DFT results

## GaAl$_5$N$_6$ (#157)
PBE results
E$_{form}$: -1.22 eV per atom

## ordered Ta$_{0.5}$Nb$_{0.5}$O$_2$ (#113)
MACE-MPA-0 (machine-learned potential) results
E$_{form}$: -2.70 eV per atom

## ScPS4 (I-4)
TPSS results
calculated minimum direct band gap: 1.692 eV

## PtAsF, 2D sheet
PET-OMat-S (machine-learned potential) results
lowest Γ-point phonon frequency excluding acoustic modes (imaginary reported as negative): 157.9 1/cm

## SrZrTe3 (P63/mmc)
PBE results
remark: doubtful
electronic density of states near the Fermi level (within about 0.2 eV): 0.426 states/eV per atom

## ordered W$_{0.5}$Mo$_{0.5}$O$_3$ (#90)
HSE06 results
calculated E$_g$: 1.62 eV

## AgNa$_3$S$_2$ (#72)
HSE06@PBE results
calculated minimum direct band gap: 3.658 eV

## ordered SnSe$_{0.5}$Te$_{1.5}$, 2D sheet, on the lattice of W2SeTe3
r2SCAN results
calculated E$_g$: 0.00 eV

## Li$_2$NaF$_3$ (#71)
PBEsol results
E$_{form}$: -2.83 eV per atom

## Al$_2$Ti$_4$CN (#164), at 10 GPa
AM05 results
electronic DOS g(E$_F$): 0.457 states/eV per atom

## ordered In$_{0.8}$Ga$_{0.2}$As$_{0.4}$Sb$_{0.6}$ (#119)
PBEsol results
mean atomic volume: 31.1 A^3/atom

## B2 TiNi
r2SCAN results
mean atomic volume: 13.4 A^3/atom
experimental value: TiNi (P21/m): volume = 13.69 Å³/atom (diffraction)

## AlTa$_3$C$_2$ (#194), -1% uniaxial strain along [1-100]
PET-MAD-S 1.6 (machine-learned potential) results
energy relative to the unstrained structure: 0.930 meV per atom
applied uniaxial stress (σ > 0 for tension): -2.039 GPa

## In$_2$Pb$_3$O$_5$F$_2$ (#139)
PBE results
m$_e$*: 0.49 m₀

## LuYSi$_2$O$_7$ (#5), at 1.5 GPa
HSE06 results
calculated minimum direct band gap: 6.643 eV

## GaInNAs (#160), +2% uniaxial strain along [0001], other dimensions held
r2SCAN results
electronic density of states near the Fermi level (within about 0.2 eV): 0.102 states/eV per atom